T′-Nd2CuO4 (space group I4/mmm) | DFT-HSE06 | static permittivity: 16.7 [measured: static permittivity = 19.3 (single crystal, in the basal plane, 300 K, infrared reflectance)]
1T-palladium ditelluride | DFT-r2SCAN | energy of formation: -0.31 eV per atom [measured: formation enthalpy = -75.75 kJ/mol (298.15 K, solution calorimetry)]